crystal  space group  system  method  remark  formation energy [eV per atom]  measured
ordered Sn0.5Ge1.5Hf  I-4m2, tetragonal  -  DFT-r2SCAN  doubtful: it includes the strain energy of another functional's geometry  0.24  -
AlGa2Sb3  Cm, monoclinic  -  RPBE  doubtful: it includes the strain energy of another functional's geometry  -0.18  -
GeSiCSn  P3m1, trigonal  -  DFT-PBE  -  0.39  -
SrZrO3 (SZO)  Amm2, orthorhombic  -  DFT-PBEsol  -  -3.34  SrZrO3 (Pnma): formation enthalpy = -1767.3 kJ/mol (298 K)
NaCl-type cesium bromide  -  -  DFT-PBE  -  -2.10  CsBr (cubic, Pm-3m): formation enthalpy = -405.4 kJ/mol (298 K)
FeCaCO2  P4/mmm, tetragonal  -  vdW-DF-C09  -  -1.06  -
GaIn2ScO6  P-6m2, hexagonal  -  MACE-MPA-0 (machine-learned potential)  -  -2.27  -
Al2Co  P-3m1, trigonal  -  DFT-r2SCAN  -  -0.17  -
ZnSn5O6  Pmm2, orthorhombic  -  SevenNet-0 (machine-learned potential)  doubtful: it includes the strain energy of another functional's geometry  -1.27  -
Al2BiScO6  R32, rhombohedral  -  MACE-MPA-0 (machine-learned potential)  -  -2.73  -
Ce2GaSb4As  I4mm  -  DFT-r2SCAN  -  -0.59  -
TaTiLi2  Pmm2, orthorhombic  -  DFT-PBEsol  -  0.34  -
SnLiH3  P4mm, tetragonal  -  DFT-PBEsol  -  0.18  -
Pt3V  Pm-3m, cubic  -  r²SCAN+rVV10  -  -0.52  Pt3V (I4/mmm): formation enthalpy = -110 kJ/mol (direct synthesis calorimetry at 1473 K)
ordered Cd0.5Zn0.5S  P3m1, trigonal  P3m1 atomic arrangement with 38% mixed pairs  DFT-r2SCAN  -  -0.85  -
ordered Sb2S1.5Te1.5  C2/m, monoclinic  -  PET-OMat-S+D3(BJ) (machine-learned potential)  -  -0.19  -